Calculations on the (0001) face of Bi2CaMg2 [P-3m1] (7.6 Å film) with PBE0@PBE yield a calculated minimum vertical band gap of 1.909 eV.
In the lab, bulk SiO2 (P42/mnm) shows an optical gap of 8.75 eV (single crystal, 290 K, optical absorption threshold). Calculations on the (0001) surface of alpha-quartz SiO2 [P3221] (5.5 Å film) with HSE06@PBE yield a calculated minimum vertical band gap of 5.543 eV.
When GeS (Pnma) is measured, the smallest direct gap is 1.7 eV (single crystal, 20 K, photoreflectance). With DFT-LDA, we obtain for orthorhombic GeS [Pnma] a calculated minimum vertical band gap of 1.242 eV.
Experiment gives In0.5Ga0.5N (alloy, wurtzite, P63mc) a band gap of 1.75 eV (film, 295 K, optical absorption). With HSE06@PBE, we obtain for the (11-20) surface of InGaN2 [R3m] (10.2 Å film) a calculated minimum vertical band gap of 1.440 eV.
Calculations on the (11-20) face of AlGaInP3 [P3m1] (9.9 Å film) with PBEsol+D3(BJ) yield a calculated minimum vertical band gap of 1.255 eV.
Calculations on the (010) surface of Bi2Sb2Se3Te3 [Cm] (8.4 Å film) with DFT (PBE) yield a calculated minimum vertical band gap of 1.113 eV.
In experiments on bulk MgO (Fm-3m), the band gap is 7.7 eV (direct, optical). Calculations on the (0001) face of h-BN-type MgO (6.3 Å film) with hybrid DFT (HSE06) yield a calculated minimum vertical band gap of 4.958 eV.
Measurements on bulk Te (P3121) find a band gap of 0.33 eV. Calculations on the (0001) surface of trigonal Te [P3121] (11.9 Å film) with r2SCAN+rVV10 (remark: doubtful) yield a calculated minimum vertical band gap of 0.743 eV.
When CsI (Pm-3m) is measured, the band gap is 6.3 eV (B2 (CsCl-type)). With HSE06@PBE, we obtain for B2 CsI a calculated minimum vertical band gap of 4.668 eV.
As measured, bulk BaO (NaCl type, Fm-3m) has a smallest direct gap of 3.98 eV (single crystal, 2 K, direct gap at X point). Calculations on the (110) face of rock-salt BaO [Fm-3m] (5.9 Å film) with AM05 yield a calculated minimum vertical band gap of 0.985 eV.
In experiments on bulk CaO (NaCl type, Fm-3m), the smallest direct gap is 6.88 eV (single crystal, 2 K, direct gap at X point). With HSE06@PBE, we obtain for the (110) face of B1 CaO (3.4 Å film) a calculated minimum vertical band gap of 3.720 eV.
Calculations on the (010) face of ordered Cd0.5Zn0.5O [Pmn21] (6.1 Å film) with DFT (PBE) (remark: doubtful: the gap is so narrow that the bands may be crossed or inverted) yield a calculated minimum vertical band gap of 0.069 eV.